C40 TaSi2 (P6422): theory against experiment

### Band gap
| source | value | notes |
|---|---|---|
| revTPSS | 0.00 eV | calculated |
| r2SCAN meta-GGA | 0.00 eV | calculated |
| rSCAN | 0.00 eV | calculated |
| DFT (PBEsol) | 0.00 eV | calculated |
| vdW-DF3-opt1 | 0.00 eV | calculated |
| MS2 | 0.00 eV | calculated |
| DFT-LDA | 0.00 eV | calculated |
| MS0 | 0.00 eV | calculated |
| PW91 | 0.00 eV | calculated |
| DFT (PBE) | 0.00 eV | calculated |
| vdW-DF2 | 0.00 eV | calculated |
| HSE06 hybrid DFT | 0.00 eV | calculated |
| r2SCAN+SOC | 0.00 eV | calculated |
| OFR2 | 0.00 eV | calculated |
| expt. | 0 eV | a metal, no gap |

### Superconducting temperature
| source | value | notes |
|---|---|---|
| r2SCAN, by McMillan's formula | 0.32 K | calculated |
| r2SCAN meta-GGA | 0.27 K | calculated |
| Eliashberg theory (on r2SCAN's linear response, with PBEsol's spin-orbit correction), by isotropic Eliashberg theory | 0.4 K | calculated |
| PBEsol with spin–orbit coupling | 0.44 K | calculated |
| r2SCAN, by Allen and Dynes formula | 0.32 K | calculated |
| PBEsol with spin–orbit coupling, by Allen and Dynes formula | 0.52 K | calculated |
| PBEsol with spin–orbit coupling, by McMillan's formula | 0.52 K | calculated |
| expt. | 0.35 K | on a single crystal |
| expt. | 0.353 K | - |

### C11
| source | value | notes |
|---|---|---|
| DFT (PBEsol) | 382.3 GPa | calculated |
| PET-OMAD-S (machine-learned potential) | 338.7 GPa | calculated |
| PET-OMat-S (machine-learned potential) | 337.2 GPa | calculated |
| r2SCAN meta-GGA | 383 GPa | calculated |
| DFT (PBE) | 357.1 GPa | calculated |
| HSE06 hybrid DFT | 390.2 GPa | calculated |
| HSEsol | 408.8 GPa | calculated |
| expt. | 375.3 GPa | resonant ultrasound spectroscopy |